| Crystal | Space group | Case | experiment | Theory | Remark | Result |
|---|---|---|---|---|---|---|
| MgCd2BeSSe3 | Pm, No. 6 | - | - | GGA-PBEsol | - | volume 24 Å³ per atom |
| Ru2Pd4NiPtGe4 | I-42m, No. 121 | - | - | SevenNet-l3i5 (machine-learned potential) | - | elastic Debye temperature 207.7 K |
| BaCo2F6 | P-31m, No. 162 | +1.6% uniaxial strain parallel to [11-20] | - | r²SCAN | - | largest spin moment on one atom 2.699 μB; energy relative to the unstrained cell 0.494 meV/atom; uniaxial stress, positive in tension 0.650 GPa |
| downeyite (selenium dioxide) | - | [110], [001] shear strain component = +0.75% | - | rVV10 | - | energy relative to the unstrained cell 0.007 meV/atom; shear stress 0.020 GPa |
| Mg5SSeTe3 | R3m, No. 160 | -1.6% uniaxial strain parallel to [0001] | - | evGW0@r²SCAN | - | calculated band gap 3.3 eV |
| InGaAsSb | R3m, No. 160 | - | - | mBEEF | - | volume 29 Å³ per atom |
| Ti2Se | P63/mmc | - | - | LDA | - | density of states within about 0.2 eV of the Fermi level 0.574 states/eV per atom |
| ordered Ta0.5Nb0.5Si2 | Cm, No. 8 | - | - | HSE06 | doubtful: it includes the strain energy of another functional's geometry | formation energy -0.1 eV per atom |
| potassium trichloride (KCl3) | R-3m, No. 166 | - | - | DD-r²SCANH | - | calculated smallest direct gap 6.260 eV |
| delafossite copper aluminum oxide | R-3m, No. 166 | - | - | GGA-PBEsol | doubtful: it relaxed to a cell whose proportions differ from the given one's by over 8% | highest zone-centre vibration of the computed cell 752.3 cm⁻¹ |
| zircon-type ScVO4 | I41/amd | - | volume = 11.79 Å³/atom (296 K, diffraction) | r²SCAN | - | volume 12 Å³ per atom |
| WPdNi4 | F-43m | - | - | r²SCAN | - | lowest optical phonon at the zone centre (negative if imaginary) 105.5 cm⁻¹ |
| VTiSiC3 | P3m1, No. 156 | under 3 GPa pressure | - | r²SCAN | - | lattice constant a 3.146 Å; lattice constant c 7.988 Å; density 3.951 g/cm³; mean distance to the nearest neighbour 1.915 Å; shortest distance from Ti to its first shell of neighbours 1.995 Å; longest distance from Ti to its first shell of neighbours 2.098 Å |
| FeCoGe4 | Cmmm, No. 65 | - | - | HSE06 | - | calculated band gap 0.0 eV |
| BiSbTi4O11 | Cm, No. 8 | - | - | BEEF-vdW | - | volume 13 Å³ per atom |
| In3AlP2Sb2 | Cm, No. 8 | - | - | r²SCAN | - | lowest optical phonon at the zone centre (negative if imaginary) 37.76 cm⁻¹ |